Simulation summary

Compound  Symmetry  System  Functional  Remark  Cell volume per atom [Å³/atom]  experiment
titanium dioxide (TiO2)  Fd-3m  -  rigid-ion Morse (force field)  -  23  TiO2 (P42/mnm): volume = 10.38 Å³/atom (diffraction)
NiAs-type palladium antimonide  -  -  revTPSS  -  20  volume = 20.10 Å³/atom (diffraction)
Ni3Zr2Hf  Amm2  uniaxial strain ε = +1.2% along [100]  DFT-PBE  -  17  -
ordered CsBr0.5I0.5  P4/mmm  -  DFT-PBE  -  46  -
Co3Ta  R-3m  -  DFT-PBE  -  12  volume = 12.21 Å³/atom (diffraction)
ordered Si0.375Ge0.625  Cm  -  PET-OMat-S (machine-learned potential)  -  22  -
zinc-blende scandium nitride  -  -  MACE-MPA-0 (machine-learned potential)  -  15  ScN (Fm-3m): volume = 10.94 Å³/atom (diffraction)
GeBi4Te7  P-3m1  -  rev-vdW-DF2  -  33  -
PdPt3GeSi3  Pm  uniaxial strain ε = +2% along [100]  DFT (LDA)  -  15  -
GaIn2ScO6  R3  -1.5% (0001) biaxial strain  MACE-MPA-0 (machine-learned potential)  -  12  -
Ni6PdFe  P4/mmm  -  DFT-PBEsol  -  11  -
Mn2Fe3O8  Cmce  -  PBE+U  -  12  -
FeCo7  Cmm2  -1% uniaxial strain along [010]  DFT-PBE  -  11  -
zinc metasilicate (ZnSiO3)  Imm2  uniaxial strain ε = -1% along [010]  rigid-ion Morse (force field)  -  9  unstrained ZnSiO3 (C2/c): volume = 11.05 Å³/atom (diffraction)
Au5Rb  P6/mmm  -  DFT (r2SCAN)  -  22  volume = 21.30 Å³/atom (diffraction)
Nb2WMoS8  P3m1  +1% biaxial strain in the (0001) plane  GFN1-xTB (tight binding)  doubtful: it relaxed to a cell whose proportions differ from the given one's by over 8%  17  -